First-principles data

Calculations on Ca3Zn3S4Te2 [P3m1] with DFT (r2SCAN) yield a mean atomic volume of 27.8 Å^3/atom.
With hybrid DFT (HSE06), we obtain for tetragonal Ti₃HfCN₃ [I4mm] an electronic density of states near the Fermi level (within about 0.2 eV) of 0.237 states/eV per atom.
With DFT (r2SCAN), we obtain for trigonal Ba₃HfZrTiO₉ [P3m1] ((0001) in-plane biaxial strain of -1%) a mean atomic volume of 13.8 Å^3/atom.
Calculations on rhombohedral La₃Zn₃SiGe₂ [R32] with hybrid DFT (HSE06) yield a longitudinal sound velocity v_l (polycrystalline) of 5.008 km/s, a transverse acoustic velocity v_T in polycrystalline form of 3.112 km/s and a Θ_D (elastic) of 358.6 K.
With WC, we obtain for chalcopyrite CuBS₂ ((100) in-plane biaxial strain of +2.25%) a mean atomic volume of 14.2 Å^3/atom.
With DFT (r2SCAN), we obtain for orthorhombic La₂TaNb₃Co₄ [C222] a lowest ω_opt(Γ) (< 0 if imaginary) of 74.01 cm⁻¹.
In the lab, unstrained Si (Ia-3) shows a volume of 18.26 Å³/atom (diffraction). Calculations on BC8 Si (+1.2% strain applied along the [111] axis) with vdW-DF3-opt1 yield a mean atomic volume of 18.5 Å^3/atom.
With MGGAC, we obtain for rhombohedral AsSeCl [R3m] an average electron effective mass of 0.29 m0.
Calculations on trigonal HgZn₃SSe₃ [P3m1] with MACE-MPA-0 (machine-learned potential) (remark: without LO-TO splitting) yield a highest phonon wavenumber at q = 0 (without LO–TO splitting) of 292 cm⁻¹.
Calculations on BeCdGe2P4 [I-4] with TASK (remark: doubtful) yield an average electron effective mass of 0.28 m0.
With rVV10, we obtain for monoclinic La₃Tl₃SeS₂Te₃ [Cm] (remark: doubtful: it includes the strain energy of another functional's geometry) a formation energy of -1.35 eV atom⁻¹.
Calculations on tetragonal CaMgLi [I4mm] with DFT (LDA) yield an electronic density of states near the Fermi level (within about 0.2 eV) of 0.660 states/eV per atom and an avg. Fermi velocity v_F of 4.468 10⁵ m/s.
With DFT (PBEsol), we obtain for BaHfP2O8 [P-3m1] (+0.75% biaxial strain in the (0001) plane) a mean atomic volume of 15.0 Å^3/atom.
With DFT (r2SCAN), we obtain for rhombohedral Li₄Ge₄As₃P [R3m] a mean atomic volume of 20.0 Å^3/atom.
With DFT (PBEsol), we obtain for Ti4Pt4Pb3Si [Amm2] a formation energy of -0.62 eV atom⁻¹.
Calculations on Nb4Ti3Mo2 [P-3m1] with PET-OMAD-S (machine-learned potential) yield a shear modulus (VRH average) of 31.80 GPa, a Young's modulus (Voigt–Reuss–Hill average) of 89.10 GPa, a stiffness matrix element C11 of 189.2 GPa, a stiffness matrix element C12 of 127.5 GPa, a stiffness matrix element C13 of 131.6 GPa and a stiffness matrix element C33 of 191.7 GPa.
With PET-OMAD-S (machine-learned potential), we obtain for tetragonal LiGaTe₂ [I4/mcm] a formation energy of -0.51 eV atom⁻¹.
Calculations on monoclinic Mo₂ReSSe₅ [Cm] (-2.4% equibiaxial strain in (001), other strain components zero) with mBEEF yield an electronic density of states near the Fermi level (within about 0.2 eV) of 0.422 states/eV per atom.
When unstrained CdSiAs2 (I-42d) is measured, the band gap is 1.6 eV. Calculations on chalcopyrite CdSiAs2 [I-42d] (+2% biaxial strain in the (100) plane, other dimensions held) with hybrid DFT (HSE06) yield a theoretical minimum direct band gap of 1.145 eV, a ΔE vs. the undeformed cell of 8.693 meV atom⁻¹ and a mean in-plane normal stress in the tension-positive convention of 2.780 GPa.
With CAM-B3LYP, we obtain for TiSn3O8 [C222] a theoretical electronic band gap of 7.51 eV.
Calculations on VWSe2Te2 [P3m1] with hybrid DFT (HSE06) (remark: doubtful) yield a theoretical electronic band gap of 0.27 eV.
With hybrid DFT (HSE06), we obtain for cubic Cs₂NaZnF₆ [Fm-3m] (at 16 gigapascals) a theoretical electronic band gap of 0.00 eV.
Calculations on trigonal HfWPtS₆ [P3m1] with r2SCAN+rVV10 yield a theoretical electronic band gap of 0.00 eV.
Calculations on WC-type HfS [P-6m2] with hybrid DFT (HSE06) yield a theoretical electronic band gap of 0.00 eV.
Calculations on γ''-NbNi₃ with OFR2 yield an electronic density of states near the Fermi level (within about 0.2 eV) of 0.415 states/eV per atom and an avg. Fermi velocity v_F of 4.033 10⁵ m/s.
Calculations on In2GaAl3N6 [P3m1] with DFT (PBEsol) yield a transverse acoustic velocity v_T in polycrystalline form of 3.988 km/s and a Θ_D (elastic) of 575.0 K.
Calculations on trigonal Pb₅SnS₅Te [P3m1] with TM yield a theoretical electronic band gap of 0.00 eV.
Calculations on monoclinic CsK₄H₅ [C2/m] ((001) in-plane biaxial strain of -1.5%) with DFT (r2SCAN) yield a mean atomic volume of 24.1 Å^3/atom.
With hybrid DFT (HSE06), we obtain for Ba2Cd2P2O [I4/mmm] (on the lattice of Ba2Sr2P2O) (remark: without LO-TO splitting) a highest phonon wavenumber at q = 0 (without LO–TO splitting) of 327 cm⁻¹.
With DFT (PBEsol), we obtain for Al5BN6 [P31m] (+3% uniaxial strain along [0001]) a lowest ω_opt(Γ) (< 0 if imaginary) of 245.3 cm⁻¹, a mean κ_lat (T = 300 K) of 108.5 W m⁻¹ K⁻¹, a lattice contribution to the thermal conductivity normal to the c axis at 300 K of 108.3 W m⁻¹ K⁻¹, a κ_L along the c axis at 300 K of 108.8 W m⁻¹ K⁻¹ and an orientation-averaged phonon thermal conductivity at 300 K for isotopically pure material of 109.1 W m⁻¹ K⁻¹.
Calculations on monoclinic ZnCdSSe [Cm] ((001) in-plane biaxial strain of +1%) with DFT (r2SCAN) yield a ΔE vs. the undeformed cell of 1.248 meV atom⁻¹ and a mean in-plane normal stress in the tension-positive convention of 0.825 GPa.
With hybrid DFT (HSE06), we obtain for HfTiMoNi [P4mm] (remark: without LO-TO splitting) a highest phonon wavenumber at q = 0 (without LO–TO splitting) of 288 cm⁻¹.